Q: What does LDA (VWN) give for L12 MnNi3 in Pm-3m (uniaxially strained by -2% along [110])?
A: The DOS within ~0.2 eV of EF is 1.296 states/eV per atom, the average vF is 2.149 10⁵ m/s, the spin polarization near the Fermi level is 16.87 % and the largest atomic spin magnetic moment is 2.934 μB.
Experiment gives unstrained MnNi3 (Pm-3m) an ordered moment of 3.2 μB (for Mn, ordered alloy).

Q: What does SevenNet-0 (machine-learned potential) give for Cs2PtF2Br2 in Pmm2?
A: The bulk modulus is 10 GPa.

Q: What does MACE-MPA-0 (machine-learned potential) give for Fe2 Pt3 in I4/mmm (fixed Fe2Ni3 cell)?
A: The lowest optical-branch frequency at the BZ center (negative for an imaginary mode) is 112.0 1/cm.

Task: estimate the r²SCAN result for As1 Ca2 K2 P1 in P-4m2.
Answer: static k value 10

Task: estimate the HSE result for SnSiO4 in P2/c.
Answer: calculated energy band gap 4.6 eV

Task: estimate the TM result for ZrNi2Si2 in I4/mmm (+2.4% biaxial strain in the (001) plane).
Answer: volume 14 Å3/atom
In experiments on unstrained ZrNi2Si2 (I4/mmm), the volume is 13.61 Å³/atom (diffraction).

Q: What does HSE give for Ag1 In1 Mg2 Se4 in I-42m (+1.5% (100) biaxial strain)?
A: The lowest optical-branch frequency at the BZ center (negative for an imaginary mode) is 50.01 1/cm.

Task: estimate the r²SCAN+D4 result for AgZn2AlS3O in Cm.
Answer: static k value 9

Task: estimate the PET-OMAD-S (machine-learned potential) result for hcp magnesium metal.
Answer: single-crystal elastic constant C44 18.27 GPa, ν_VRH 0.266, isotropic aggregate VP 5.853 km s⁻¹, speed of sound (shear waves, polycrystal) 3.303 km s⁻¹ and ΘD (elastic) 388.0 K
Experimentally, it has a C44 of 16.4 GPa (experimental value quoted from the AIP Handbook), a Poisson's ratio of 0.3 (acoustic wave velocities), a longitudinal speed of sound of 5.74 km/s, a transverse speed of sound of 3163 m/s (293 K) and a Debye temperature of 330 K (hcp, 298 K, calorimetric).

Q: What does mTASK give for K1 Na3 S4 Ti1 in P-43m?
A: The average electron effective mass is 3.66 m0.

Q: What does MS2 give for Ge1 Na1 P1 in P3m1?
A: The directionally averaged hole effective mass (harmonic mean) is 0.521 m0.

Q: What does SevenNet-l3i5 (machine-learned potential) give for Li2 Mg1 Pb1 Se4 in I-4?
A: The GH is 10.80 GPa, the Hill-averaged Young's modulus is 28.59 GPa, the single-crystal elastic constant C11 is 36.90 GPa, the single-crystal elastic constant C12 is 20.70 GPa, the single-crystal elastic constant C13 is 23.17 GPa and the single-crystal elastic constant C33 is 35.57 GPa.

Q: What does GGA-PBEsol give for Cu1 Mg3 Rh2 in P4/mmm?
A: The volume is 15 Å3/atom.

Q: What does GGA-PBEsol give for Sc2SbSe in R3m (on the lattice of Sc2SbTe)?
A: The ab-plane electron-phonon resistivity at 300 K is 73.20 μΩ-cm, the c-axis resistivity due to electron-phonon scattering at 300 K is 204.6 μΩ-cm, the λ is 0.597 and the mean free path of electrons at 300 K is 2.461 nm.

Q: What does HSE06+D3(BJ) give for Au2 Br1 I1 in P-421m (P = 2 GPa)?
A: The volume is 27 Å3/atom.

Q: What does GGA-PBEsol give for MoP2 (molybdenum diphosphide) in Cmc21 (uniaxially strained by -1.5% along [100])?
A: The lowest optical-branch frequency at the BZ center (negative for an imaginary mode) is 216.6 1/cm.